{"formula": "orthorhombic MnCoGe", "sg": "Pnma, no. 62", "experiment": "a = 5.966, b = 3.822, c = 7.059 Å (295 K, X-ray powder diffraction, on the paper's own axes)", "xc": "r2SCAN", "lattice parameter along the a axis [Å]": 5.914, "b-axis lattice constant [Å]": 3.824, "unit-cell parameter c [Å]": 6.892, "crystallographic density D_x [g/cm^3]": 7.949, "mean nearest-neighbour (NN) spacing [Å]": 2.402}
{"formula": "trigonal PbCd5S4Se2", "sg": "P3m1, no. 156", "xc": "r2SCAN", "lattice parameter along the a axis [Å]": 4.233, "unit-cell parameter c [Å]": 21.61, "crystallographic density D_x [g/cm^3]": 5.226, "mean nearest-neighbour (NN) spacing [Å]": 2.600}
{"formula": "In4GaAs4Sb", "sg": "R3m", "xc": "r2SCAN", "lattice parameter along the a axis [Å]": 4.326, "unit-cell parameter c [Å]": 52.91, "crystallographic density D_x [g/cm^3]": 5.521, "mean nearest-neighbour (NN) spacing [Å]": 2.608}
{"formula": "Mg3Zn3S5Se", "sg": "P1", "case": "+1.2% uniaxial strain along [100]", "xc": "HSE06", "lattice parameter along the a axis [Å]": 6.938, "b-axis lattice constant [Å]": 6.867, "unit-cell parameter c [Å]": 7.527, "crystallographic density D_x [g/cm^3]": 3.213, "mean nearest-neighbour (NN) spacing [Å]": 2.388, "minimum first-shell distance around Mg [Å]": 2.432}
{"formula": "tetragonal HfTa3Nb4", "sg": "P4/mmm, no. 123", "xc": "r2SCAN", "lattice parameter along the a axis [Å]": 4.699, "unit-cell parameter c [Å]": 6.684, "crystallographic density D_x [g/cm^3]": 12.29, "mean nearest-neighbour (NN) spacing [Å]": 2.868}
{"formula": "hexagonal WAu5", "sg": "P-62m, no. 189", "case": "+2.4% biaxial strain in the (0001) plane", "xc": "r2SCAN", "lattice parameter along the a axis [Å]": 5.087, "unit-cell parameter c [Å]": 4.687, "crystallographic density D_x [g/cm^3]": 18.47, "mean nearest-neighbour (NN) spacing [Å]": 2.838, "minimum first-shell distance around Au [Å]": 2.783, "distance from gold to the furthest atom in its first coordination sphere [Å]": 3.017}
{"formula": "MnFe4Pt3", "sg": "Pm", "case": "-2% biaxial strain in the (001) plane", "xc": "PBEsol", "lattice parameter along the a axis [Å]": 2.600, "b-axis lattice constant [Å]": 8.302, "unit-cell parameter c [Å]": 4.557, "crystallographic density D_x [g/cm^3]": 14.58, "mean nearest-neighbour (NN) spacing [Å]": 2.480, "minimum first-shell distance around Mn [Å]": 2.401}
{"formula": "Sr2Si3", "sg": "Cmcm", "case": "-1.2% biaxial strain in the (001) plane", "experiment": "unstrained Sr2Si3 (phase not stated): density 3.197 g/cm³ (X-ray)", "xc": "r2SCAN", "lattice parameter along the a axis [Å]": 4.717, "b-axis lattice constant [Å]": 25.38, "unit-cell parameter c [Å]": 4.061, "crystallographic density D_x [g/cm^3]": 3.546, "mean nearest-neighbour (NN) spacing [Å]": 2.733, "minimum first-shell distance around Si [Å]": 2.336}